First-principles data

When the Ta-W-Cu compound Ta₃W₂Cu in P4/mmm is calculated with SevenNet-l3i5 (machine-learned potential), the Hill shear modulus is 54.90 GPa, the Young's modulus E in the Hill approximation is 152.1 GPa, the second-order elastic constant C11 is 277.2 GPa, the second-order elastic constant C12 is 208.1 GPa, the second-order elastic constant C13 is 192.6 GPa and the second-order elastic constant C33 is 256.4 GPa.

When La3RuBi in R3m is calculated with PET-OMat-S (machine-learned potential), the V/N is 33.0 Å3/atom.

We ran HSE12s on CrGeS2 in R-3m (on the lattice of CrSnS2) and found that its average DOS within approximately ±0.2 eV of the Fermi level is 0.226 states/eV per atom, its electron spin polarization in an energy window around E_F is 34.63 % and its maximum spin magnetic moment on a single atom is 3.024 μB.

We ran r2SCAN meta-GGA on the strontium zinc oxide Sr₃ZnO₄ in Cmmm and found that its theoretical E_g is 2.47 eV.

We ran HSE06 hybrid DFT on Cu2AuSn2 in P3m1 and found that its enthalpy of formation is 0.00 eV/atom.

We ran HSE06 hybrid DFT on anatase-type SnO₂ and found that its theoretical E_g is 3.47 eV. In experiments on SnO2 (tetragonal, P42/mnm), the band gap is 3.54 eV (300 K).

When A15 Nb₃In (at 6 GPa) is calculated with HSE06 hybrid DFT, the V/N is 17.9 Å3/atom. Measurements on Nb3In (Pm-3n) at ambient pressure find a volume of 18.64 Å³/atom (diffraction).

When SnO in Pmn21 (+1% biaxial strain in the (001) plane) is calculated with r2SCAN meta-GGA, the theoretical E_g is 1.75 eV. Measurements on unstrained SnO (P4/nmm) find a band gap of 0.7 eV (indirect, optical absorption).

We ran DFT (PBEsol) on ZrTiPt2Si2 in P-4m2 (-3% biaxial strain in the (001) plane) (remark: without LO-TO splitting) and found that its highest Γ-point phonon frequency is 350 cm-1.

We ran r2SCAN+rVV10 on AlB₃N₄ in Pm and found that its theoretical E_g is 3.38 eV.

We ran HISS on the Fe-Pd-Cu compound FePd₂Cu in P4/mmm (+1.5% uniaxial strain along [001]) (remark: doubtful: it relaxed to a cell whose proportions differ from the given one's by over 8%) and found that its V/N is 14.3 Å3/atom.

When Pb₂Zn₂STe₃ in Pm is calculated with DFT (PBEsol), the enthalpy of formation is -0.34 eV/atom.

We ran MS-PBEl on Ga₂AlNAs₂ in Cm and found that its average DOS within approximately ±0.2 eV of the Fermi level is 0.020 states/eV per atom.

We ran r2SCAN+D3(BJ) on Pt₄S₂Se₅Te in P3m1 (+0.5% biaxial strain in the (0001) plane) (remark: without LO-TO splitting) and found that its highest Γ-point phonon frequency is 310 cm-1.

We ran PBEsol on HSE06 bands with spin–orbit coupling on half-Heusler ZrPtSn and found that its orientation-averaged electron mobility at 300 K is 96.72 cm2/V·s, its μ_e along the stress axis at 300 K is 96.72 cm2/V·s, its mean electron mobility transverse to the applied stress at 300 K is 96.72 cm2/V·s, its hole mobility μ_h at 300 K (averaged over directions) is 129.3 cm2/V·s, its hole mobility along the stress direction at 300 K is 129.3 cm2/V·s and its average hole mobility perpendicular to the stress at 300 K is 129.3 cm2/V·s.

We ran PET-OMat-S (machine-learned potential) on NaCaClBr₂ in Cmcm and found that its Hill shear modulus is 6.07 GPa, its Young's modulus E in the Hill approximation is 16.43 GPa, its highest Γ-point phonon frequency of the simulation cell is 223.7 cm-1, its Poisson's ratio (Voigt–Reuss–Hill average) is 0.353, its isotropic aggregate V_P is 3.001 km/s and its S-wave velocity of the polycrystalline material is 1.431 km/s.